## Ta2O3F4 (space group P4/mbm)
DFT-r2SCAN results
ΔEf: -3.26 eV per atom

## IO2Ta (space group Cmcm, #63)
vdW-DF-cx results
magnetic moment: 0.00 μB per atom

## AcSrTl2 (space group Fm-3m, #225)
DFT-PBEsol results
ωln: 5.8 meV
clean-limit London penetration depth: 52 nm
ξ0 (clean limit): 208 nm
superconducting gap variation over the Fermi surface: 8 %
product λ⟨ω²⟩ of EPC constant and mean square phonon frequency: 38 meV²

## HIr2 (space group P-31m, #162)
DFT-r2SCAN results
magnetic moment: 0.00 μB per atom

## AgS (space group R3m)
DFT-r2SCAN results
ΔEf: -0.02 eV per atom

## YRu2Si2 (space group I4/mmm)
DFT-PBEsol results
magnetic moment: 0.00 μB per atom

## N2NaRe (space group P-6m2, #187)
DFT-r2SCAN results
ΔEf: -0.48 eV per atom

## LiCuP (space group I4/mmm)
DFT-PBEsol results
crystallographic density Dx: 3.32 g/cm3
density of states at the Fermi level: 0.38 per eV per atom

## B6HfMg2 (space group P6/mmm, #191)
r2SCAN+rVV10 results
ΔEf: -0.46 eV per atom

## Ge2Ru2Th (space group I4/mmm, #139)
DFT-r2SCAN results
electrical resistivity of a square nanowire 8 nm wide at 300 K (r2SCAN): 21.0 μΩ·cm

## RbBa4Zn2Al3Bi (space group P-6m2)
DFT-r2SCAN results
ΔEf: -0.42 eV per atom

## CaZrTa2N4 (space group P-3m1)
DFT-PBEsol results
crystallographic density Dx: 10.04 g/cm3
density of states at the Fermi level: 0.08 per eV per atom

## HNa (space group F-43m, #216)
DFT-HSE06 results
calculated smallest valence-to-conduction band separation at the same k-point: 5.38 eV

## CLi2N2 (space group P63/mmc, #194)
DFT-r2SCAN results
clamped-ion dielectric permittivity ε(∞): 2.80
lowest optical phonon frequency at Γ: 42 cm⁻¹
highest zone-centre phonon wavenumber with the longitudinal-optical (LO) correction: 2226 cm⁻¹

## Al2Mg2Sr (space group I4/mmm, #139)
DFT-r2SCAN results
phonon-limited electrical resistivity at 300 K in the lowest-resistivity direction: 12.60 μΩ·cm
resistivity anisotropy ρ_max/ρ_min: 1.32
phonon-limited resistivity at 77 K from the Ziman formula (r2SCAN): 2.05 μΩ·cm
phonon-limited (1/ρ)(dρ/dT) at T = 300 K from r2SCAN: 0.374 % per K
electron transport lifetime τtr at 300 K (Drude model, r2SCAN): 13.3 fs
intraband plasma energy at the r2SCAN level: 4.95 eV

## Rb2Te9 (space group C2, #5)
a learned potential, harmonic, on a structure that the potential relaxed and DFT didn't results
lowest Γ-point optical phonon frequency from a machine-learned potential (negative if imaginary): 22 cm⁻¹
highest Γ-point phonon frequency without LO-TO splitting (machine-learning potential): 157 cm⁻¹
lowest cell-doubling zone-boundary phonon frequency (MLIP, imaginary modes shown as negative): 11 cm⁻¹
MLIP minimum phonon frequency ω_min (negative if imaginary, otherwise 0): 0 cm⁻¹
maximum phonon frequency (machine-learning potential): 167 cm⁻¹
average phonon frequency from a machine-learning interatomic potential: 82 cm⁻¹

## Al2NiY (space group Cmcm, #63)
r2SCAN+rVV10 results
atomic volume: 17.6 Å³/atom

## BeCsP (space group Cmcm, #63)
DFT-r2SCAN results
crystallographic density Dx: 2.46 g/cm3
signed distance to the hull of all other phases (positive above): 194 meV/atom
cohesive energy: 3.03 eV per atom

## Be2BrF3 (space group Ima2, #46)
DFT-HSE06 results
calculated band gap Eg: 6.89 eV

## Cs2SnSb2 (space group Ibam)
DFT-r2SCAN results
ΔEf: -0.53 eV per atom

## BrOV (space group Pmmn, #59)
r2SCAN+rVV10 results
mh* along the heaviest direction: 33.44 m0
VB1–VB2 splitting at the VBM: 0.24 eV
smallest vertical gap to the next band up among states near the conduction band edge: 0.03 eV
smallest energy separation to the next band among states near the valence band maximum: 0.00 eV

## rutile GeO2
DFT-HSE06 results
calculated smallest valence-to-conduction band separation at the same k-point: 3.82 eV
crystallographic density Dx: 6.25 g/cm3
experiment: band gap = 4.6 eV (rutile, single crystal, spectroscopic ellipsometry), density = 6.239 g/cm³ (α, tetragonal, 293 K)

## ClIRb (space group I4/mmm, #139)
r2SCAN, of the electrons alone, at long wavelengths results
birefringence: 0.625
refractive index: 1.801

## Ga2GeS2Si (space group P21/m, #11)
DFT-HSE06 results
calculated band gap Eg: 1.21 eV